Calculated properties

| Formula | Space group | System | Method | Remark | Result | lab value |
|---|---|---|---|---|---|---|
| CsCl-type BrCs | - | using the r2SCAN-rVV10 relaxed structure | r2SCAN0 | - | theoretical least direct gap 6.93 eV | band gap = 7.3 eV |
| Fe2P-type Ni$_{2}$P | - | - | LDA | - | net moment 0.00 μB per atom | - |
| AgCl$_{6}$Cs$_{2}$In double perovskite | - | - | revPBE+D3 | - | theoretical band gap 1.11 eV | - |
| titanite (CaO$_{5}$SiTi) | C2/c, No. 15 | - | r²SCAN | - | cohesive energy 6.51 eV per atom | - |
| zinc-blende BrCu | - | - | RPBE | - | isotropic shear modulus 12.0 GPa; isotropic Young's modulus 32.1 GPa; isotropic Poisson's ratio 0.341; elastic constant C11 42.4 GPa; elastic constant C12 29.2 GPa; elastic constant C13 29.2 GPa | C11 = 43.5 GPa, C12 = 34.9 GPa |
| neodymium telluride NdTe$_{2}$ | P4/nmm, No. 129 | - | PBE0 | - | energy of formation -1.48 eV per atom | - |
| BrOTi | Pmmn, No. 59 | - | LAK | - | spin moment of Ti 0.68 μB | - |
| A15 Mo3Al | Pm-3n | - | r2SCAN-L | - | energy of formation -0.25 eV per atom | - |
| orthorhombic PtSi | Pnma, No. 62 | - | r2SCAN-L | - | energy of formation -0.55 eV per atom | formation enthalpy = -120 kJ/mol, or -0.62 eV/atom (298.15 K) |
| chalcopyrite P$_{2}$SiZn | I$\bar{4}$2d, No. 122 | - | GGA-PBEsol | - | lattice constant a 5.353 Å; lattice constant c 10.444 Å | a = 5.4, c = 10.44 Å |
| dioptase (CuSiO$_{3}$·H$_{2}$O) | - | - | optB86b-vdW | - | bulk modulus 92 GPa | - |
| brucite H$_{2}$MgO$_{2}$ | P$\bar{3}$m1, No. 164 | - | r²SCAN | - | bulk modulus 56 GPa | bulk modulus = 41.5 GPa (brucite, 298 K) |
| B$_{3}$Ba$_{6}$S$_{12}$Sb | P2$_{1}$/c, No. 14 | - | GGA-PBEsol | - | volume 24.6 Å³ per atom | volume = 25.59 Å³/atom (293 K, diffraction) |
| gamma-N$_{4}$Si$_{3}$ | - | r2SCAN-optimized structure | mTASK | - | theoretical band gap 5.11 eV | band gap = 5.05 eV (γ, spinel) |
| LiMgO$_{4}$P | Pnma, No. 62 | - | RPBE | - | static permittivity 9.0 | static permittivity = 6.4 (ceramic, microwave, sintered at 950 C for 2 h) |
| cubic CoSe2 | Pa-3 | - | revTPSS | - | net moment 0.31 μB per atom | - |
| cubic Cs$_{2}$F$_{6}$KMn | - | - | HSEsol | - | bulk modulus 39 GPa | - |
| strontium indium niobium oxide Sr$_{2}$InNbO$_{6}$ | P2$_{1}$/c, No. 14 | - | RPBE | - | electronic permittivity 4.74 | - |
| barite (BaO$_{4}$S) | - | - | r²SCAN | - | energy of formation -2.45 eV per atom | formation enthalpy = -1473.2 kJ/mol (baryte) |
| intermetallic Sc$_{5}$Pb$_{3}$ | P6$_{3}$/mcm, No. 193 | - | HSEsol | - | net moment 0.00 μB per atom | - |
| ISbSe | Pnma, No. 62 | - | B3LYP | it relaxed far from the starting structure | theoretical band gap 2.49 eV | band gap = 1.66 eV (indirect) |
| hcp Tc | P6$_{3}$/mmc, No. 194 | - | r2SCAN+rVV10 | - | longitudinal speed of sound 6.64 km/s; transverse speed of sound 3.43 km/s; Debye temperature 472 K | longitudinal speed of sound = 6220 m/s, or 6.22 km/s (hcp, polycrystal, 298 K), transverse speed of sound = 3270 m/s, or 3.27 km/s (hcp, polycrystal, 298 K), Debye temperature = 411 K (A3) |
| PrRu4P12 | Im-3 | - | BEEF-vdW | 4f moments left out | net moment 0.00 μB per atom | - |
| orthorhombic Ruddlesden–Popper La$_{4}$Ni$_{3}$O$_{10}$ | Cmce, No. 64 | - | revPBE | - | energy of formation -2.19 eV per atom | - |
| Bi$_{4}$Ge$_{3}$O$_{12}$ | I$\bar{4}$3d, No. 220 | r2SCAN-optimized structure | r2SCAN with independent particles and HSE06's gap | - | electronic permittivity 4.05 | electronic permittivity = 4.335 (cubic eulytite, single crystal, 300 K, IR reflectivity) |
| chalcopyrite CuFeS$_{2}$ | - | - | PBE+U | - | longitudinal speed of sound 4.83 km/s; transverse speed of sound 2.16 km/s; Debye temperature 268 K | longitudinal speed of sound = 4.72 km/s (tetragonal chalcopyrite, ceramic, 300 K, ultrasonic 5 MHz transducer), transverse speed of sound = 2.536 km/s (tetragonal chalcopyrite, ceramic, 300 K, ultrasonic 5 MHz transducer), Debye temperature = 294 K (chalcopyrite) |
| cubic CaO$_{3}$Ti | - | - | revPBE+D3 | - | energy of formation -3.08 eV per atom | CaO3Ti (Pnma): formation enthalpy = -3.442 eV/atom (298 K, Kubaschewski's thermochemical tables) |
| argutite (GeO$_{2}$) | - | - | vdW-DF-cx | - | volume 9.4 Å³ per atom | volume = 9.21 Å³/atom (diffraction) |
| galena (PbS) | - | - | AM05 | - | lattice constant a 5.916 Å | a = 5.935 Å (rock salt, 300 K) |
| intermetallic RuGa$_{2}$ | Fddd, No. 70 | - | HSE06+D3 | - | theoretical band gap 0.60 eV | optical gap = 0.85 eV (298 K) |
| eta-TiNi3 | P63/mmc | - | HSE | - | isotropic shear modulus 108 GPa; isotropic Young's modulus 277 GPa; isotropic Poisson's ratio 0.283; elastic constant C11 372 GPa; elastic constant C12 142 GPa; elastic constant C13 126 GPa | - |
| barium manganese arsenide BaMn$_{2}$As$_{2}$ | I4/mmm, No. 139 | - | HSE06+D3 | - | volume 22.8 Å³ per atom | - |